MgBa₂B₆O₁₂ (space group #148), at 4.5 GPa
functional: GLLB-SC
calculated band gap: 9.36 eV
measured: MgBa2B6O12 (R-3) at ambient pressure: optical gap = 6.97 eV (single crystal, UV transmission cut-off)

Sn₂Cu₂AuNi₃ (space group #6), +2.4% biaxial strain in the (001) plane, other dimensions held
functional: PET-OMat-S (machine-learned potential)
energy relative to the unstrained cell: 14.32 meV/atom
mean in-plane stress, positive in tension: 6.188 GPa

ZrO₂, ultrathin sheet
functional: optB88-vdW
ionization energy: 8.10 eV

trigonal Te, at 2 GPa
functional: PBE+D3(BJ)
volume: 30.5 Å³/atom
measured: Te (P3121) at ambient pressure: volume = 33.99 Å³/atom (diffraction)

Mg3ZnS4 (space group C2/m)
functional: PBEsol
static dielectric constant: 22.1

Ba₂Ge₃ (space group #44)
functional: PBEsol
volume: 31.1 Å³/atom

GaIn₂NSb₂ (space group #156)
functional: PBEsol
density of states within about 0.2 eV of the Fermi level: 0.203 states/eV per atom

gamma-MoC (space group P-6m2)
functional: MS2
volume: 10.3 Å³/atom

TaZrSi₂ (space group #26)
functional: PBEsol
density: 8.494 g/cm³
mean distance to the nearest neighbour: 2.531 Å
lattice constant a: 3.753 Å
lattice constant b: 5.122 Å
lattice constant c: 6.679 Å
mean distance from the Ta site to its 7 nearest neighbours: 2.693 Å

Pb2MoWO8 (space group I-4), -3% uniaxial strain along [110]
functional: PBE
remark: doubtful
hole mass (harmonic mean over directions): 1.433 m_e

Sn₂SSe (space group #166), on the lattice of Pb2SSe
functional: PBE
mean distance to the nearest neighbour: 3.033 Å
mean distance from the Sn site to its 6 nearest neighbours: 3.052 Å

In₂Co₃ (space group #166)
functional: PBE
volume: 15.5 Å³/atom

WO₃ (space group #129)
functional: PBE
volume: 14.3 Å³/atom
measured: volume = 13.83 Å³/atom (diffraction)

Sn₂SSe₃ (space group #156), at 3 GPa
functional: HSE06
calculated smallest direct gap: 1.520 eV

BeO (space group Fm-3m)
functional: r2SCAN
remark: doubtful: it includes the strain energy of another functional's geometry
energy relative to the P42/mnm structure: 471.8 meV/atom

Mn₂Sr₂O₅ (space group #123), started as Cmmm
functional: SCAN
remark: not the ground state
density of states within about 0.2 eV of the Fermi level: 0.114 states/eV per atom
spin polarisation near the Fermi level: 45.04 %
largest spin moment on one atom: 3.298 μB
measured: Mn2Sr2O5 (Pbam): ordered moment = 3.44 μB (for Mn, 20 K, neutron powder diffraction)

TiZrSn₂O₆ (space group #25)
functional: vdW-DF-C09
volume: 13.5 Å³/atom

Ta₃C₂ (space group #160), on the lattice of Zr3C2
functional: PBE
density of states within about 0.2 eV of the Fermi level: 0.504 states/eV per atom

Mg₄CdS₅ (space group #160)
functional: BLYP
formation energy: -1.44 eV/atom

RuAs (space group P63/mmc)
functional: r2SCAN
volume: 15.9 Å³/atom

Zn₂SeTe (space group #160), -1% biaxial strain in the (0001) plane
functional: PET-MAD-S 1.6 (machine-learned potential)
energy relative to the unstrained cell: 1.787 meV/atom
mean in-plane stress, positive in tension: -1.116 GPa

GaInO₂, ultrathin sheet
functional: PBE0@PBE
calculated band gap: 2.26 eV

MoW₃O₁₂ (space group #107)
functional: LDA
lattice constant a: 7.495 Å
lattice constant c: 7.776 Å
density: 6.382 g/cm³
mean distance to the nearest neighbour: 1.823 Å

SnHfSe₂Te₂, ultrathin sheet, +1% biaxial strain in its plane
functional: PBEsol
mean distance to the nearest neighbour: 2.733 Å
height between the outermost atoms: 3.366 Å
shortest distance from Te to its first shell of neighbours: 2.909 Å
longest distance from Te to its first shell of neighbours: 2.958 Å

AlGaIn₂O₆ (space group #146), at 10 GPa
functional: PBE0
calculated smallest direct gap: 4.651 eV

ScAl3C3 (space group P63/mmc)
functional: PBEsol
volume: 11.5 Å³/atom
measured: volume = 11.68 Å³/atom (diffraction)

CoFeO₂ (space group #164)
functional: PBE
density of states within about 0.4 eV of the Fermi level: 0.988 states/eV per atom
spin polarisation near the Fermi level: -75.75 %
largest spin moment on one atom: 3.453 μB

B3 AlAs
functional: MS2
hole mass (harmonic mean over directions): 0.284 m_e

ScInNb2S4Se4, sheet, +1% biaxial strain in its plane
functional: rVV10
density of states within about 0.2 eV of the Fermi level: 0.161 states/eV per atom
energy relative to the unstrained cell: 1.162 meV/atom
mean in-plane stress, positive in tension: 0.519 N/m

GeO2 (space group C2221)
functional: HSE06@PBE
calculated smallest direct gap: 5.380 eV
measured: GeO2 (rutile, P42/mnm): band gap = 4.68 eV

SnSbF (space group #187)
functional: PBE
density of states within about 0.2 eV of the Fermi level: 0.446 states/eV per atom

GaBP₂ (space group #115), on the lattice of AlBP2
functional: RPBE+D3
remark: without LO-TO splitting
highest zone-center phonon frequency: 669 cm-1